Simulation summary

When WRu8 (I4/mmm) is calculated with PET-OMat-S (machine-learned potential), the G_VRH is 150.1 GPa, the polycrystalline Young's modulus (Hill) is 383.7 GPa, the c11 is 529.4 GPa, the c12 is 108.5 GPa, the c13 is 227.2 GPa and the c33 is 405.6 GPa. When NbS2 (R-3m) (-2% uniaxial strain along [11-20]) is calculated with HISS, the N(E) within ~0.2 eV of E_F is 0.465 states/eV per atom and the mean Fermi speed is 5.691 10⁵ m/s. We ran LDA on Hg₃PI₃ (Pm) (same cell size and shape as Hg₃AsI₃) and found that its harmonic mean of the directional hole effective masses is 0.216 m_e. We ran LDA on C₂H₆Zn (P2₁/c) and found that its electron effective mass m* is 0.65 m_e. When Al₄PAsBiSb (Pm) is calculated with r²SCAN, the E_form is -0.33 eV atom⁻¹. We ran r²SCAN on Zn₃Hg₂S₄Te (Imm2) ((001) plane strained biaxially by -1.6%) (remark: doubtful: the gap is so narrow that the bands may be crossed or inverted) and found that its calculated band gap is 0.06 eV. When AlNi (C2/m) is calculated with r²SCAN, the length of lattice vector a is 11.52 angstrom, the unit cell dimension b is 3.950 angstrom, the unit-cell edge length c is 6.587 angstrom, the theoretical density is 5.639 g/cm3, the average distance from each atom to its closest neighbor is 2.396 angstrom and the angle between the a and c axes of the conventional cell is 122.7 °. When AlNi (Pm-3m) is measured, the density is 5.86 g/cm³. When Fe₂Co₇Pd₃ (Cm) is calculated with BEEF-vdW, the N(E) within ~0.4 eV of E_F is 0.980 states/eV per atom, the spin polarization near the Fermi level is -67.40 % and the largest local magnetic moment (spin contribution) is 2.757 Bohr magnetons. When Y₃C (R3̄m) (under an applied pressure of 0.5 GPa) is calculated with GGA-PBEsol, the atomic volume is 24.3 A^3/atom. We ran r²SCAN on BaSrNi₂Zn₂Ge₄ (C222) (under an applied pressure of 8 GPa) and found that its length of lattice vector a is 5.883 angstrom, its unit cell dimension b is 10.25 angstrom, its unit-cell edge length c is 5.893 angstrom, its theoretical density is 7.136 g/cm3, its average distance from each atom to its closest neighbor is 2.585 angstrom and its d_min(Sr–first shell) is 3.209 angstrom. We ran HSE on tungsten digermanide (WGe₂) (P6₂22) and found that its bulk modulus K is 199 GPa. When V₅Co₆Si (Cmmm) is calculated with GGA-PBEsol, the total magnetic moment per atom is 0.85 μB/atom. When Sr₂Cu₃O₅ (Cmmm) (ε_[100] = +1.6%, uniaxial) is calculated with vdW-DF2, the N(E) within ~0.2 eV of E_F is 0.320 states/eV per atom. We ran GGA-PBEsol on CeZrSbO₆ (P312) and found that its N(E) within ~0.2 eV of E_F is 0.644 states/eV per atom, its spin polarization near the Fermi level is 78.33 % and its largest local magnetic moment (spin contribution) is 0.806 Bohr magnetons. When AgCo₄Ni₃ (P3m1) ((0001) plane strained biaxially by -1.5%) is calculated with HSE (remark: doubtful: the run may have ended in a false, metastable or unconverged electronic or spin state), the N(E) within ~0.2 eV of E_F is 0.251 states/eV per atom, the spin polarization near the Fermi level is -17.44 % and the largest local magnetic moment (spin contribution) is 2.147 Bohr magnetons. We ran AM05 on Ag3VO4 (P-43m) and found that its atomic volume is 15.1 A^3/atom. In the lab, Ag3VO4 (C2/c) shows a volume of 14.55 Å³/atom (153 K, diffraction). When silver bismuth selenide (AgBiSe₂) (R3m) is calculated with PET-MAD-S 1.6 (machine-learned potential), the atomic volume is 31.2 A^3/atom. In experiments on AgBiSe2 (R-3m), the volume is 24.77 Å³/atom (diffraction). We ran r²SCAN on Ru₄NiSi₅ (C2/m) (remark: without LO-TO splitting) and found that its ω_max(Γ) is 353 1/cm. When Sn₄HfS₄Se₆ (P3m1) is calculated with r2SCAN+D3(BJ), the electron effective mass m* is 0.45 m_e. We ran GGA-PBEsol on MgScInSiO₆ (R3) (same cell size and shape as MgAlInSiO₆) and found that its electron effective mass m* is 0.45 m_e. When InGaAl5P7 (R3m) (+2% biaxial strain in the (0001) plane) is calculated with GGA-PBEsol, the harmonic mean of the directional hole effective masses is 0.385 m_e, the E_strain is 9.082 meV per atom and the half-trace of the in-plane stress tensor (compression negative) is 3.363 GPa. We ran rMS-RPBEl on L21 ZrCo₂Ga ((001) plane strained biaxially by -2%) and found that its atomic volume is 13.5 A^3/atom. When LiBa2PtO6 (P4/mmm) (P4/mmm order with 33% unlike pairs) is calculated with r²SCAN, the theoretical density is 7.121 g/cm3 and the average distance from each atom to its closest neighbor is 2.124 angstrom. When Sc₄PdCu₂Ga (R3̄m) ((112̄0) plane strained biaxially by -1%) is calculated with r²SCAN, the N(E) within ~0.2 eV of E_F is 0.666 states/eV per atom, the E_strain is 2.086 meV per atom and the half-trace of the in-plane stress tensor (compression negative) is -1.846 GPa.